- NbW5 (space group Cmmm, #65): rVV10 electronic density of states near the Fermi level (within about 0.2 eV) 0.411 states/eV per atom
- PrRu3C2 (space group P6/mmm): PBE (remark: doubtful) electronic density of states near the Fermi level (within about 0.2 eV) 1.060 states/eV per atom
- Hf2Zr2NbC3N2 (space group Imm2, #44), -4.5% biaxial strain parallel to (100), zero out-of-plane strain: r2SCAN electronic density of states near the Fermi level (within about 0.2 eV) 0.224 states/eV per atom, ΔE vs. the undeformed cell 113.7 meV/atom, average in-plane stress (σ_xx + σ_yy)/2 (tensile > 0) -37.05 GPa
- Heusler MnCo2Si: r2SCAN electronic density of states near the Fermi level (within about 0.2 eV) 0.274 states/eV per atom, average electron speed at the Fermi level 5.844 10⁵ m/s, electron spin polarization in an energy window around E_F 98.87 %, maximum spin magnetic moment on a single atom 3.171 Bohr magnetons [measured: ordered moment 3.6 μB (L21, for Mn)]
- Sc2AuCdGe2 (space group Pmm2, #25): PBEsol electronic density of states near the Fermi level (within about 0.2 eV) 0.502 states/eV per atom
- Mg2Co3Pt3C2 (space group P-4m2, #115): PBEsol electronic density of states near the Fermi level (within about 0.2 eV) 0.785 states/eV per atom, electron spin polarization in an energy window around E_F -12.75 %, maximum spin magnetic moment on a single atom 1.105 Bohr magnetons
- PtLiGe2 (space group Pnnm, #58): PBEsol electronic density of states near the Fermi level (within about 0.2 eV) 0.326 states/eV per atom
- Ni: r2SCAN electronic density of states near the Fermi level (within about 0.2 eV) 1.212 states/eV per atom, average electron speed at the Fermi level 3.591 10⁵ m/s, electron spin polarization in an energy window around E_F -77.03 %, maximum spin magnetic moment on a single atom 0.846 Bohr magnetons [measured: ordered moment 0.6 μB (for Ni, reduced to saturation at 0 K)]
- SnSiGe2 (space group Fmm2), +2% biaxial strain in the (001) plane: LAK electronic density of states near the Fermi level (within about 0.2 eV) 0.017 states/eV per atom
- L12 Fe3Pd: PBEsol electronic density of states near the Fermi level (within about 0.2 eV) 1.072 states/eV per atom, electron spin polarization in an energy window around E_F -70.76 %, VRH shear modulus G 40.43 GPa, Young's modulus E in the Hill approximation 113.1 GPa, elastic stiffness constant C11 204.6 GPa, elastic stiffness constant C12 175.8 GPa
- TaWS4 (space group P-6m2): LDA electronic density of states near the Fermi level (within about 0.2 eV) 0.390 states/eV per atom
- ZrV2N3 (space group I4/mmm, #139): optB88-vdW electronic density of states near the Fermi level (within about 0.2 eV) 0.686 states/eV per atom
- In4C2Ge (space group R3m, #160), under 8 GPa pressure: LDA (remark: doubtful: the average over energy may be far from the value at the Fermi level itself, and can even change the other way) electronic density of states near the Fermi level (within about 0.2 eV) 0.323 states/eV per atom
- TiTa2NbN4 (space group R3m, #160): r2SCAN electronic density of states near the Fermi level (within about 0.2 eV) 0.418 states/eV per atom
- GdFe5 (space group P6/mmm, #191): r²SCAN+rVV10 electronic density of states near the Fermi level (within about 0.2 eV) 0.833 states/eV per atom, electron spin polarization in an energy window around E_F -46.60 %
- L12 TiCo3 (space group Pm-3m), at 16 GPa: PW91 electronic density of states near the Fermi level (within about 0.2 eV) 1.141 states/eV per atom, average electron speed at the Fermi level 2.680 10⁵ m/s, electron spin polarization in an energy window around E_F -20.85 %
- NbMoCo6 (space group P-6m2, #187): WC electronic density of states near the Fermi level (within about 0.2 eV) 0.991 states/eV per atom
- WMoN2 (space group Pmm2, #25), +1.5% strain applied along the [010] axis: LDA electronic density of states near the Fermi level (within about 0.2 eV) 0.521 states/eV per atom, average electron speed at the Fermi level 5.293 10⁵ m/s
- D022 NbAl3: PBE electronic density of states near the Fermi level (within about 0.2 eV) 0.132 states/eV per atom
- Sn3Bi2 (space group Pn-3m, #224), +3% strain applied along the [111] axis: PBEsol (remark: doubtful: the k-mesh, or the interpolation on it, may be too coarse) electronic density of states near the Fermi level (within about 0.2 eV) 0.367 states/eV per atom
- TiW6 (space group Fmmm, #69), +2.4% (001) biaxial strain: r2SCAN electronic density of states near the Fermi level (within about 0.2 eV) 0.597 states/eV per atom
- HfNbCN (space group P4/mmm, #123), +1.5% biaxial strain parallel to (001), zero out-of-plane strain: PBE electronic density of states near the Fermi level (within about 0.2 eV) 0.375 states/eV per atom, average electron speed at the Fermi level 7.599 10⁵ m/s, ΔE vs. the undeformed cell 10.83 meV/atom, average in-plane stress (σ_xx + σ_yy)/2 (tensile > 0) 10.11 GPa
- TiMoS2Te2 (space group P-6m2, #187), +1.5% biaxial strain parallel to (0001), zero out-of-plane strain: r2SCAN electronic density of states near the Fermi level (within about 0.2 eV) 0.662 states/eV per atom
- cubic perovskite SrNbO3 (space group Pm-3m, #221), +0.8% strain applied along the [111] axis: PBE (remark: doubtful) electronic density of states near the Fermi level (within about 0.2 eV) 0.238 states/eV per atom
- TiWC (space group P3m1, #156): PBEsol electronic density of states near the Fermi level (within about 0.2 eV) 0.360 states/eV per atom, average electron speed at the Fermi level 2.158 10⁵ m/s
- La2CrNiO6 (space group R-3, #148): r²SCAN+rVV10 electronic density of states near the Fermi level (within about 0.2 eV) 0.522 states/eV per atom, electron spin polarization in an energy window around E_F 100 %, maximum spin magnetic moment on a single atom 2.339 Bohr magnetons
- Ag: PBE electronic density of states near the Fermi level (within about 0.2 eV) 0.262 states/eV per atom, average electron speed at the Fermi level 14.23 10⁵ m/s
- theta-Ni2Si (space group P63/mmc), at 10 GPa: PBE (remark: doubtful: the average over energy may be far from the value at the Fermi level itself, and can even change the other way) electronic density of states near the Fermi level (within about 0.2 eV) 0.549 states/eV per atom
- RbKDy2S4 (space group C2/m, #12), -2% (001) biaxial strain: PBE electronic density of states near the Fermi level (within about 0.2 eV) 1.200 states/eV per atom, electron spin polarization in an energy window around E_F -100 %, maximum spin magnetic moment on a single atom 4.814 Bohr magnetons, ΔE vs. the undeformed cell 6.242 meV/atom, average in-plane stress (σ_xx + σ_yy)/2 (tensile > 0) -1.919 GPa
- FePtPdNi (space group Pmmm, #47): LDA electronic density of states near the Fermi level (within about 0.2 eV) 0.965 states/eV per atom, average electron speed at the Fermi level 3.019 10⁵ m/s, electron spin polarization in an energy window around E_F -54.39 %, maximum spin magnetic moment on a single atom 3.003 Bohr magnetons
- Ti6BSi2 (space group P-62m), +1.6% biaxial strain in the (0001) plane, other dimensions held: r2SCAN electronic density of states near the Fermi level (within about 0.2 eV) 0.570 states/eV per atom, ΔE vs. the undeformed cell 8.815 meV/atom, average in-plane stress (σ_xx + σ_yy)/2 (tensile > 0) 5.860 GPa
- V2GaN (space group P63/mmc), +2% uniaxial strain along [0001]: AM05 electronic density of states near the Fermi level (within about 0.2 eV) 0.797 states/eV per atom